Formula	Space group	System	Theory	Result	experiment
Zn<sub>4</sub>SiTe<sub>6</sub>	P2<sub>1</sub>	interstitial H	r2SCAN+rVV10, against HSE06's band edges	E<sub>C</sub> − E<sub>D</sub> 1.10 eV; E<sub>A</sub> − E<sub>V</sub> 0.66 eV; trap depth of the deepest defect level, relative to the nearest band edge 0.66 eV	-
Na–S complex in GaN	-	-	VASP (PBE+U)	defect energy level relative to the valence band maximum 1.308 eV; barrier to non-radiative hole capture 0.530 eV; log₁₀ C<sub>p</sub> -9.96 cm³/s; luminescence energy E<sub>lum</sub> 1.57 eV	-
LiPt	P63/mmc	-	DFT (PBE)	cell volume per atom 14 A^3/atom	LiPt (P-6m2): volume = 13.62 Å³/atom (diffraction)
Ba<sub>2</sub>SbH	R-3m	-	hybrid DFT (HSE06)	computed smallest direct gap 2.20 eV	-
KSiHS	P2<sub>1</sub>/m	-	r2SCAN+rVV10	D<sub>calc</sub> 1.98 g/cm³; atomization energy per atom 3.54 eV/atom	-
LaPt2Si	Cmcm	-	DFT (r2SCAN)	cell volume per atom 20 A^3/atom	-
rhombohedral perovskite KNbO<sub>3</sub>	-	-	hybrid DFT (HSE06)	computed smallest direct gap 4.63 eV	-
Sc2MgPo2Te2	R-3m	-	DFT (PBEsol)	formation enthalpy -0.9 eV/atom	-
Si: the Si(001) surface with 1 P and 1 H added, structure 19180a	-	-	our DFT code (PBEsol)	energy relative to the initial configuration -2.00 eV	-
CuInSe<sub>2</sub>-based alloy (CuGaSe<sub>2</sub> fraction: 30%, dopant: Zn, doping level: 10^20.4/cm³, growth temp.: 900 °C, anion share: 1, Cu share: 1)	-	-	HSE (33% exact exchange) defect energies with mass action	decimal logarithm of the hole number density per cubic centimetre 19.94; log10 of the solubility limit in cm⁻³ 21.01; supersaturation of the dopant -0.147 eV	-
ordered Cd<sub>1.5</sub>Zn<sub>1.5</sub>B<sub>2</sub>O<sub>6</sub>	R3	-	DFT (r2SCAN)	D<sub>calc</sub> 5.06 g/cm³; E<sub>compound</sub> − E<sub>competing</sub> phases 28 meV/atom; atomization energy per atom 5.01 eV/atom	-
CaScSi	Pnma	-	DFT (r2SCAN)	formation enthalpy -0.6 eV/atom	-